r2SCAN predicts that Ba3PbS4 (space group I4/mmm) has a DOS effective mass of electrons mde of 0.89 mₑ, an effective electron mass mn* in the direction of lowest mass of 0.24 mₑ, an effective electron mass mn* in the direction of largest mass of 4.43 mₑ, an energy separation to the next conduction band at the CBM of 0.19 eV, a hole DOS mass of 0.92 mₑ and a minimum eigenvalue of the hole effective-mass tensor of 0.33 mₑ. PBEsol gives the Ba-Ca-Cd compound BaCaCd (space group I4mm) a total magnetic moment per atom of 0.0 μ_B/atom. PBEsol predicts that the Zr-Ru-Bi compound ZrRuBi (space group F-43m) has a logarithmic average phonon frequency ω_log of 13.1 meV, a London penetration depth λL in the clean limit of 64 nm, a clean-limit coherence length of 50 nm, a Fermi-surface variation of the superconducting energy gap Δ of 29 % and a twice the first moment of the Eliashberg function α²F(ω) of 189 meV². HSE06 gives FeAsTe (space group P21/c) a computed VBM–CBM gap of 0.1 eV. r2SCAN gives Tc2RhSi2 (technetium rhodium silicide) (space group I4/mmm) a total magnetic moment per atom of 0.0 μ_B/atom. r2SCAN+rVV10 predicts that Rb2PtH3At3 (space group P31m) has a total magnetic moment per atom of 0.0 μ_B/atom. r2SCAN gives HfSnO3 (hafnium tin oxide) (space group R3m) a total magnetic moment per atom of 0.0 μ_B/atom. r2SCAN+rVV10 gives half-Heusler ZrCoBi a total magnetic moment per atom of 0.0 μ_B/atom. r2SCAN predicts that KInCl4 (potassium indium chloride) (space group Pnna) has a ΔHf of -1.7 eV/atom. r2SCAN, of the electrons alone gives LiBe2GaS4 (lithium beryllium gallium sulfide) (space group I-4) a refractive index n of 2.218 and a Δn of 0.028. r2SCAN+rVV10 with independent particles and HSE06's gap gives α-LaS2 an ε∞ (IPA) of 7.52, a polarization anisotropy of the absorption onset of 0.06 eV, a theoretical maximum solar cell efficiency for a film 500 nm thick of 4.0 % and an α at λ = 589 nm of 0.02 per μm. r2SCAN predicts that the Na-Ra compound Na2Ra (space group Fd-3m) has a volume of 50 Å^3/atom. HSE06 predicts that Na2LiBN2 (space group I4/mmm) has a volume of 13 Å^3/atom. When MgTa2O6 (P42/mnm) is measured, the refractive index is 2.18 (along c, direct focusing in a polarizing microscope). r2SCAN, of the electrons alone, at long wavelengths predicts that MgTa2O6 (magnesium tantalum oxide) (space group P42/mnm) has a refractive index n of 2.165 and a Δn of 0.098. r2SCAN gives RbPt2Be2 (space group I4/mmm) a total magnetic moment per atom of 0.0 μ_B/atom. r2SCAN gives Zr2SiTe2 (space group R-3m) an electrical resistivity at 300 K of 26 uOhm cm. HSE06, of the electrons alone, at long wavelengths predicts that CsClF4 (space group C2/m) has a Δn of 0.218 and a refractive index n of 1.491. PBE gives the Ca-Cu-Ga compound CaCu4Ga (space group P-6m2) a minimum plasma energy ħω_p over all directions of 5.37 eV, a maximum directional plasma frequency ωp,max of 7.55 eV, a root-mean-square Fermi speed ⟨v_F²⟩^(1/2) of 7.98 10⁵ m/s, a resistivity–MFP product of 10.9 10⁻¹⁶ Ω m², a resistivity × electron MFP, best axis of 7.7 10⁻¹⁶ Ω m² and a resistivity × electron MFP, worst axis of 13.7 10⁻¹⁶ Ω m². In the lab, TiO2 (I41/amd) shows a smallest direct gap of 3.5 eV (anatase). r2SCAN predicts that anatase TiO2 has a computed Eg (direct) of 2.86 eV. HSE06 gives NaAsF6 (space group Fm-3m) a computed VBM–CBM gap of 8.1 eV. r2SCAN+rVV10, for the best-conducting or the mean polarisation predicts that BaCuSb2 (barium copper antimonide) (space group P4/nmm) has a lowest plasmon resonance energy (max-conductivity or avg. polarization) of 2.24 eV. r2SCAN+rVV10 gives the Ba-Hg-Tl compound BaHg2Tl6 (space group P4/mmm) a width of the hyperbolic energy window of 0.00 eV, a chroma of 7, a L* of 89, a CIELAB a* of 0.00, a CIELAB yellow-blue coordinate b* of 7 and a lowest plasma energy ħω_p over all polarisations of 3.93 eV. HSE06 predicts that RbBF4 (space group I41/amd) has a computed Eg (direct) of 10.23 eV. r2SCAN gives CaSiB (space group P-6m2) a ΔHf of -0.4 eV/atom.